Simulation summary

- cooperite (PtS): MS-PBEl average volume per atom 18.6 A^3/atom; vs experiment: volume 18.36 Å³/atom (diffraction)
- orthorhombic CuCN₂ [Cmcm]: r²SCAN-L (remark: doubtful: a missing or small moment may come from starting with too little spin, or none) calculated band-gap energy 0.00 eV
- orthorhombic ReRh₂ [Cmcm], -1% (010) biaxial strain: BEEF-vdW average DOS within approximately ±0.2 eV of the Fermi level 0.675 states/eV per atom, total energy per atom referenced to zero strain 5.687 meV/atom, half-trace of the in-plane stress tensor (compression negative) -6.260 GPa
- tetragonal ordered Cd₀.₇₅Hg₀.₂₅TlCl [I4̄2m]: vdW-DF3-opt1 (remark: doubtful: it includes the strain energy of another functional's geometry) formation enthalpy -0.63 eV per atom
- tetragonal WNi₃Mg₂ [P4/mmm]: r2SCAN average volume per atom 13.4 A^3/atom
- FeSi-type RuSi [P2₁3]: SOGGA11 (remark: without LO-TO splitting) highest-frequency Γ mode without LO–TO splitting 435 cm^-1
- rhombohedral LaLu₄AgS₈ [R3m]: PBEsol lowest q = 0 optical phonon frequency ν_opt (minus sign if imaginary) 38.46 cm^-1, direction-averaged optical dielectric constant 6.434, polarization-averaged long-wavelength refractive index 2.536
- monoclinic PtTeI₂ [P2₁/m]: rev-vdW-DF2 average volume per atom 33.6 A^3/atom
- trigonal TiMoGeC₃ [P3m1]: r2SCAN (remark: doubtful: two programs disagree under PBEsol) lattice parameter c 15.66 Å
- Ta8MnMo [P-1]: HSE06 average volume per atom 17.1 A^3/atom
- ScPd5Si [P4/mmm]: MS-PBEl formation enthalpy -0.86 eV per atom
- LaBN2 [R-3m], -2.25% biaxial strain in the (10-10) plane, other dimensions held: PBEsol total energy per atom referenced to zero strain 14.09 meV/atom, half-trace of the in-plane stress tensor (compression negative) -6.272 GPa
- rhombohedral Fr₄ZnSb₂ [R3̄m]: HSE06 lowest q = 0 optical phonon frequency ν_opt (minus sign if imaginary) 18.18 cm^-1
- triclinic ordered La₂Se₂.₅S₀.₅ [P1̄]: HSE06 electron effective mass m* 0.56 m_e
- tetragonal WFe₃Si₂ [P4/mmm]: PBEsol average DOS within approximately ±0.4 eV of the Fermi level 0.602 states/eV per atom
- tetragonal LiCa₂NTe [P4/mmm]: r2SCAN lattice thermal conductivity at 300 K, averaged over x, y and z 4.706 W/(m K), κ_ph(300 K) perpendicular to the c axis 5.013 W/(m K), lattice thermal conductivity in the c direction at 300 K 4.090 W/(m K), lattice thermal conductivity (κ_xx + κ_yy + κ_zz)/3 at 300 K with one isotope per element 4.815 W/(m K)